DFT results

Calculations on ordered Mg0.75Zn0.25S0.5Te0.5 (R3m, no. 160) with PET-OMat-S (machine-learned potential) yield a mean atomic volume of 27.4 Å³/atom.
With GGA-PBEsol, we obtain for Ga4BP4Sb (R3m) (at 3 GPa) a lowest optical phonon frequency at Γ (imaginary shown as negative) of 35.73 cm^-1.
With r2SCAN meta-GGA, we obtain for HfCdN2 (R-3m, no. 166) (+1.6% isotropic strain within the (0001) plane) a strain perpendicular to the (0001) plane of -1.058 %.
Calculations on AgCuBi2Se4 (I-4) (at 4 GPa) with DFT-LDA yield a mean atomic volume of 26.7 Å³/atom.
With r2SCAN meta-GGA, we obtain for ordered Al0.25Sc0.25In0.5N (Cmmm, no. 65) a lowest optical phonon frequency at Γ (imaginary shown as negative) of 80.56 cm^-1.
Calculations on NiCu2Ir2 (C2/m, no. 12) with HSE06 hybrid DFT yield an electronic DOS in a window of about ±0.2 eV centered on the Fermi energy of 0.465 states/eV per atom, a spin polarisation of the electronic states near the Fermi level of 4.35 % and a largest atomic spin magnetic moment of 1.136 Bohr magnetons.
Calculations on Hf2CuAs4 (P-4m2) with LDA (VWN) yield an electronic DOS in a window of about ±0.2 eV centered on the Fermi energy of 0.217 states/eV per atom.
With GGA-PBEsol, we obtain for AlIrZrMg (F-43m, no. 216) an elastic modulus C44 of 101.7 GPa, a Voigt-Reuss-Hill Poisson ratio ν_VRH of 0.312, a longitudinal sound velocity v_l (polycrystalline) of 5.278 km/s, a transverse elastic wave velocity in the polycrystal of 2.760 km/s and a θ_D from the mean sound velocity of 362.2 K.
With DFT-LDA, we obtain for W3Ta2Hf (Cmm2, no. 35) (in the TiTa2W3 lattice) an electronic DOS in a window of about ±0.2 eV centered on the Fermi energy of 0.825 states/eV per atom.
Calculations on Ga3CuP2S2 (P-4m2, no. 115) with PET-OMat-S (machine-learned potential) yield an E_form of -0.49 eV/atom.
Calculations on Mn2FeIn (F-43m) with mBEEF (remark: not the ground state) yield an E_form of 0.19 eV/atom.
Calculations on Pb3SnS4 (R-3m) (at 4 GPa) with PET-MAD-S 1.6 (machine-learned potential) yield a mean atomic volume of 24.7 Å³/atom.
With HSE06 hybrid DFT, we obtain for luzonite Cu3AsS4 (+3% strain along [100], no Poisson relaxation) (remark: doubtful) a calculated direct band gap of 1.161 eV. Measurements on unstrained Cu3AsS4 (I-42m) find a band gap of 1.2 eV.
Calculations on Ta2V2WMo (P4mm) with HSE06 hybrid DFT (remark: without LO-TO splitting) yield a top zone-centre optical mode of 295 cm^-1.
Calculations on Sn4Te4SeS (P2/m) with rVV10 yield a calculated band-gap energy of 0.00 eV.
With PET-OMAD-S (machine-learned potential), we obtain for WHfVC3 (P-3m1, no. 164) an elastic modulus C44 of 198.4 GPa, a Voigt-Reuss-Hill Poisson ratio ν_VRH of 0.261, a longitudinal sound velocity v_l (polycrystalline) of 6.516 km/s, a transverse elastic wave velocity in the polycrystal of 3.706 km/s and a θ_D from the mean sound velocity of 563.1 K.